Simulation summary

Calculations on InGaAlN3 (P3m1) (+2.4% uniaxial strain along [0001]) with HSE06@PBE yield a calculated bandgap energy of 1.35 eV. With PET-MAD-S 1.6 (machine-learned potential), we obtain for KLaZr2O6 (I-42m) (-0.8% biaxial strain in the (001) plane) a cell volume per atom of 13.7 Å3/atom. Calculations on W2Mo2SeTe7 (P3m1) (-2% biaxial strain in the (0001) plane) with optB88-vdW yield a directional harmonic mean hole mass ⟨1/mh*⟩⁻¹ of 0.713 mₑ, an E_strained − E_unstrained of 10.50 meV/atom and an average in-plane normal stress (+ tensile, − compressive) of -3.277 GPa. With SevenNet-l3i5 (machine-learned potential), we obtain for SrMn2As2 (P-3m1) (+1.6% biaxial strain in the (0001) plane) an E_strained − E_unstrained of 3.309 meV/atom and an average in-plane normal stress (+ tensile, − compressive) of 1.480 GPa. With DFT (r2SCAN), we obtain for Ru3SnC (Pm-3m) a ΔHf of 0.03 eV atom⁻¹. Calculations on In2Ga3P5 (R3m) with DFT-PBEsol yield a directional harmonic mean hole mass ⟨1/mh*⟩⁻¹ of 0.205 mₑ. Calculations on SiGeN2O (P21) with DFT (r2SCAN) yield an average electron effective mass of 0.42 mₑ. Calculations on Zr3Se4Te2 (P3m1) with rVV10 yield a ΔHf of -1.15 eV atom⁻¹. With DFT (LDA), we obtain for Hf4ZrN5 (I4/mmm) an average DOS within approximately ±0.2 eV of the Fermi level of 0.299 states/eV per atom. Calculations on tetragonal lead titanate (P4mm) with SCAN yield a cell volume per atom of 12.7 Å3/atom. In the lab, PbTiO3 (P4mm) shows a volume of 12.67 Å³/atom (158 K, diffraction). With PBE+U, we obtain for rhodochrosite (MnCO3) (R-3c) (remark: not the ground state) a cell volume per atom of 10.7 Å3/atom. Measurements on MnCO3 (R-3c) find a volume of 10.32 Å³/atom (diffraction). Calculations on tetragonal platinum(II) sulfide (+2% biaxial strain in the (001) plane) with PW91 yield a lowest zone-center optical phonon frequency (negative if imaginary) of 103.0 cm⁻¹. Calculations on KGeI2Br (P4/mmm) with SevenNet-0 (machine-learned potential) (remark: without LO-TO splitting) yield an ω_max(Γ) of 64 cm⁻¹. Calculations on ScZnAlO4 (R3m) with MACE-MPA-0 (machine-learned potential) yield a cell volume per atom of 11.6 Å3/atom. Calculations on alpha-titanium aluminum carbide 312 with r²SCAN+rVV10 (remark: doubtful: it includes the strain energy of another functional's geometry) yield a ΔHf of -0.93 eV atom⁻¹. Calculations on ferroelectric LiNbO3 (R3c) with DFT (r2SCAN) yield a lattice parameter along the a axis of 5.137 angstrom, a c-axis length of 13.88 angstrom, a calculated density of 4.642 g/cm^3, an avg. NN distance rNN of 1.913 angstrom, a d_min(O–first shell) of 1.879 angstrom and a maximum first-shell O–neighbour separation r_max of 2.239 angstrom. As measured, it has a = 5.148, c = 13.863 Å (hexagonal axes) and a density of 4700 kg/m³, or 4.7 g/cm³ (single crystal, trigonal 3m). Calculations on HfWSe2Te2 (P2/m) with MACE-MPA-0 (machine-learned potential) yield a cell volume per atom of 25.9 Å3/atom. Calculations on BaCa7Zn4S12 (Pm) with DFT-PBE yield a mean first-shell distance at the Ca site of 3.056 angstrom. With DFT-PBEsol, we obtain for W2GeSi3 (C2/m) an average DOS within approximately ±0.4 eV of the Fermi level of 0.161 states/eV per atom. With DFT-PBEsol, we obtain for W3MoO12 (P4/mmm) (remark: doubtful: the gap is so narrow that the bands may be inverted) an average electron effective mass of 0.21 mₑ. With WC, we obtain for IrPtO4 (P-3m1) (+1.6% biaxial strain in the (0001) plane, other dimensions held) a calculated bandgap energy of 0.00 eV. With HSEsol, we obtain for iridium ditelluride (Pnnm) a calculated bandgap energy of 0.00 eV. Experimentally, IrTe2 (C2/m) has a band gap of 0 eV (a metal, no gap). Calculations on Cd6SeSTe4 (C222) with PBE+D3(BJ) yield a directional harmonic mean hole mass ⟨1/mh*⟩⁻¹ of 0.167 mₑ. Calculations on CsKCrO3 (Cmce) with PBE+U yield a lattice parameter along the a axis of 5.926 angstrom, a b of 11.90 angstrom and a c-axis length of 14.81 angstrom. With DFT-PBEsol, we obtain for B2PN (P-4m2) a bulk modulus B of 232 GPa. With DFT-PBE, we obtain for Pb5Ge7 (Cm) (on the lattice of Sn5Ge7) an average DOS within approximately ±0.4 eV of the Fermi level of 0.429 states/eV per atom. With HSE06@PBE, we obtain for ZrSi2O6 (C222) (at 4 GPa) a calculated bandgap energy of 6.83 eV. With DFT (r2SCAN), we obtain for Ga3YN4 (Cm) a cell volume per atom of 13.0 Å3/atom. Calculations on fluorite-type copper dialuminide with WC+SOC yield an average DOS within approximately ±0.2 eV of the Fermi level of 0.284 states/eV per atom and a mean Fermi speed of 11.28 10⁵ m/s. With PET-MAD-S 1.6 (machine-learned potential), we obtain for double perovskite LiSr2ReO6 (Fm-3m) (+3% uniaxial strain along [111], other dimensions held) an E_strained − E_unstrained of 6.446 meV/atom and a longitudinal stress in uniaxial tension (+) or compression (−) of 5.528 GPa. Calculations on InAl2PAs2 (I-4m2) (at 2 GPa) with LDA (VWN) yield a directional harmonic mean hole mass ⟨1/mh*⟩⁻¹ of 0.200 mₑ. With r²SCAN+rVV10, we obtain for SrCuOS (Cmcm) an average DOS within approximately ±0.2 eV of the Fermi level of 0.174 states/eV per atom.